LiCuMnS2 (I212121) by r2SCAN → density 3.58 g/cm³, energy above competing phases 29 meV/atom, cohesive energy 3.86 eV/atom
orthorhombic LuBiO₃ (Ccc2) by r2SCAN+rVV10 → density 8.47 g/cm³, cohesive energy 5.63 eV/atom
trigonal SbPO₃F₄ (P3m1) by r2SCAN+D4 → density 3.81 g/cm³, energy above competing phases 37 meV/atom
orthorhombic Ce₂Pt₃Ge₅ (Ibam) by r2SCAN → density 10.57 g/cm³, energy above competing phases 1 meV/atom, cohesive energy 5.33 eV/atom
VO (P-62m) by r2SCAN → density 5.40 g/cm³, energy above competing phases 202 meV/atom, cohesive energy 5.80 eV/atom; vs measured: VO (Fm-3m): density 5.758 g/cm³; VO (cubic, Fm-3m): cohesive energy 6.1555 eV per atom (0 K)
cubic sodium trifluoroberyllate (Pm-3m) by r2SCAN → density 3.41 g/cm³, cohesive energy 4.66 eV/atom
Na4Si2As2O3 (R32) by r2SCAN → density 2.85 g/cm³, energy above competing phases 31 meV/atom, cohesive energy 4.12 eV/atom
tetragonal Na₂PtH₄ (I4/mmm) by r2SCAN → density 4.50 g/cm³, energy above competing phases -33 meV/atom
monoclinic Sr₄CrOsTc₂O₁₂ (Cm) by r2SCAN → density 6.41 g/cm³
rhombohedral rubidium monoxide (R-3m) by rev-vdW-DF2 → density 3.59 g/cm³, energy above competing phases 30 meV/atom; vs measured: Rb2O (cubic, Fm-3m): density 4 g/cm³ (298 K)
monoclinic Na₂Cu₄S₃ (C2/m) by r2SCAN → density 4.48 g/cm³, energy above competing phases 16 meV/atom, cohesive energy 3.58 eV/atom; vs measured: density 4.45 g/cm³ (Ag4K2S3 type, single crystal, directly measured density)
orthorhombic TaFeGe (Pnma) by r2SCAN → density 11.79 g/cm³, energy above competing phases -18 meV/atom, cohesive energy 5.78 eV/atom, states at Fermi level 0.44 per eV per atom
rhombohedral scandia (R-3c), without spin polarization by r2SCAN → density 3.92 g/cm³, cohesive energy 7.14 eV/atom; vs measured: Sc2O3 (Ia-3): cohesive energy 7.03 eV per atom (with the zero-point motion left in, extrapolated to 0 K, from enthalpies of formation and atomisation); Sc2O3 (cubic, Ia-3): density 3.841 g/cm³ (theoretical density)
Mn6IrGa (P-6m2) by r2SCAN → density 8.60 g/cm³, energy above competing phases 2 meV/atom, cohesive energy 3.92 eV/atom, states at Fermi level 0.49 per eV per atom
FeCrI2F2 (Pmna) by r2SCAN+U → density 4.97 g/cm³, energy above competing phases 85 meV/atom
rhombohedral Ga₂HfSe₄ (R3m) by r2SCAN+rVV10 → density 6.07 g/cm³, energy above competing phases 0 meV/atom, cohesive energy 4.41 eV/atom
monoclinic SbPS₂ (C2/c) by r2SCAN+D4 → density 3.43 g/cm³, energy above competing phases 62 meV/atom
NaTeF5 (Pnma) by r2SCAN → density 3.83 g/cm³, energy above competing phases -46 meV/atom, cohesive energy 3.62 eV/atom
MnPt3O6 (Cmmm) by r2SCAN → density 10.72 g/cm³, energy above competing phases 63 meV/atom, cohesive energy 4.67 eV/atom
BaSeO3 (P213) by PBE → density 4.38 g/cm³, energy above competing phases 53 meV/atom, cohesive energy 4.63 eV/atom
monoclinic LiBeH₃ (Cc) by r2SCAN → density 0.75 g/cm³, energy above competing phases 32 meV/atom, cohesive energy 2.72 eV/atom
orthorhombic Nb₃Si (Pnma) by r2SCAN → density 7.48 g/cm³, energy above competing phases 72 meV/atom, cohesive energy 6.41 eV/atom, states at Fermi level 0.55 per eV per atom; vs measured: Nb3Si (Ti3P type, P42/n): density 7.53 g/cm³
monoclinic Ag₂RuTaO₆ (C2/c) by r2SCAN → density 7.33 g/cm³, energy above competing phases 33 meV/atom, cohesive energy 5.19 eV/atom
cubic CoCuBe₄ (F-43m) by r2SCAN → density 5.11 g/cm³, energy above competing phases 69 meV/atom, cohesive energy 4.09 eV/atom, states at Fermi level 0.40 per eV per atom
tetragonal Zr₃Cu₄Si₆ (I4/mmm) by r2SCAN → density 5.95 g/cm³, energy above competing phases -13 meV/atom, cohesive energy 5.20 eV/atom, states at Fermi level 0.21 per eV per atom
tetragonal NaHgSb (P4/nmm) by r2SCAN → density 6.89 g/cm³, cohesive energy 1.63 eV/atom, states at Fermi level 0.25 per eV per atom
cubic ytterbium oxychloride (P2₁3) by r2SCAN+rVV10 → density 7.29 g/cm³, energy above competing phases 122 meV/atom, cohesive energy 5.16 eV/atom
monoclinic sodium metaphosphate (P2₁/c) by r2SCAN → density 2.53 g/cm³, energy above competing phases 21 meV/atom, cohesive energy 4.98 eV/atom; vs measured: NaPO3 (amorphous): density 2.5 g/cm³ (melt-derived metaphosphate glass)
rhombohedral Ba₂FePtO₆ (R-3m) by r2SCAN → density 7.58 g/cm³, energy above competing phases 22 meV/atom, cohesive energy 5.13 eV/atom
hexagonal CaPd₂Al₃ (P6/mmm) by PBE → density 5.07 g/cm³, energy above competing phases -23 meV/atom, cohesive energy 4.04 eV/atom, states at Fermi level 0.37 per eV per atom
tetragonal GdPd₅In₄ (P4/m) by r2SCAN → density 10.43 g/cm³, cohesive energy 4.04 eV/atom, states at Fermi level 0.30 per eV per atom
monoclinic yttrium pentaphosphide (P2₁/m) by r2SCAN → density 3.30 g/cm³, cohesive energy 4.16 eV/atom